- Sc2Cu4Al5Ga in Cmmm: HSE06 mean atomic volume 16 Å³/atom
- Ca8PdAu5Zn2 in Fmm2: PBEsol mean atomic volume 24 Å³/atom
- CaGa2Sn in P4/mmm: PET-MAD-S 1.6 (machine-learned potential) mean atomic volume 22 Å³/atom
- Ba2IrCuS6 in I4/m: MACE-MPA-0 (machine-learned potential) mean atomic volume 23 Å³/atom
- orthorhombic KCNS: PBEsol mean atomic volume 20 Å³/atom [observed: volume 20.93 Å³/atom (diffraction)]
- NbNiB2 in Pnma: PBEsol mean atomic volume 9 Å³/atom
- rock-salt HgTe in Fm-3m: PBEsol mean atomic volume 27 Å³/atom [observed: HgTe (F-43m): volume 33.50 Å³/atom (diffraction)]
- La9Ga4 in I4/m: r²SCAN mean atomic volume 31 Å³/atom